Calculated properties

When ThRh3 in Pm-3m is calculated with vdW-DF3-opt2, the unit-cell parameter a is 4.102 Å. When it is measured, a = 4.11 Å (AuCu3 type, polycrystal, 298 K, about 2% off stoichiometry, Rh-poor, X-ray powder diffraction).
We ran HSE06 with spin-orbit coupling on beta-digallium triselenide (on the r2SCAN structure) and found that its calculated VBM–CBM gap is 2.05 eV. As measured, Ga2Se3 (Cc) has a band gap of 1.98 eV (β, 300 K, electrical).
We ran SCAN on Mo2N in I41/amd and found that its site-resolved spin magnetic moment of Mo is 0.00 μB.
We ran revPBE on monoclinic nickel diphosphide and found that its average volume per atom is 15.2 Å³ per atom. In experiments on it, the volume is 14.59 Å³/atom (diffraction).
When zircon-type LuPO4 in I41/amd is calculated with SCAN, the ΔH_f is -3.27 eV/atom. In the lab, it shows a formation enthalpy of -1956 kJ/mol (powder, 298.15 K, oxide-melt solution calorimetry).
We ran r2SCAN+D4 on YGa2 in P6/mmm and found that its unit-cell parameter a is 4.164 Å and its lattice parameter c is 4.111 Å. In the lab, it shows a = 4.217, c = 4.111 Å (diffraction).
When HgBaS2 in Pmc21, #26 is calculated with revPBE+D3, the average volume per atom is 27.4 Å³ per atom. When it is measured, the volume is 27.86 Å³/atom (296 K, diffraction).
When cubic Laves phase Pt2Gd is calculated with AM05, the ΔH_f is -1.09 eV/atom. As measured, Pt2Gd (Fd-3m) has a formation enthalpy of -299.9 kJ/mol (powder, direct synthesis calorimetry).
We ran SCAN on InHg7S6Cl5 in P-1, #2 and found that its unit-cell parameter a is 7.489 Å, its cell length b is 10.658 Å, its lattice parameter c is 13.859 Å, its unit-cell parameter α is 109.84 °, its interaxial angle β is 106.05 ° and its angle between the a and b axes is 92.74 °.
When tetragonal Na3SbS4 in P-421c is calculated with hybrid DFT (HSE06) (remark: the highest of several in any direction), the Γ-point LO phonon wavenumber is 412 cm⁻¹.
When SrAuSi3 in I4mm is calculated with SCAN, the ΔH_f is -0.45 eV/atom.
We ran r2SCAN+rVV10 on KTaO3 in Pm-3m and found that its average volume per atom is 12.6 Å³ per atom. Experiment gives KTaO3 (Pm-3m) a volume of 12.69 Å³/atom (298 K, diffraction).
We ran SCAN on Os2La in P63/mmc, #194 and found that its ΔH_f is -0.11 eV/atom.
When orthorhombic tin monoselenide in Pnma, #62 is calculated with PET-MAD (a learned potential that was trained on r2SCAN), at its own relaxed structure and not DFT's, the ΔH_f is -0.46 eV/atom. As measured, SnSe (Pnma) has a formation enthalpy of -88.7 kJ/mol (298.15 K).
We ran r2SCAN0 on lutetia in Ia-3, #206 and found that its average volume per atom is 13.9 Å³ per atom. As measured, it has a volume of 14.04 Å³/atom (diffraction).
When Dy2O3 in Ia-3 is calculated with RPBE, the ΔH_f is -3.40 eV/atom. As measured, Dy2O3 (Ia-3) has a formation enthalpy of -445.8 kcal/mol (298 K, combustion calorimetry).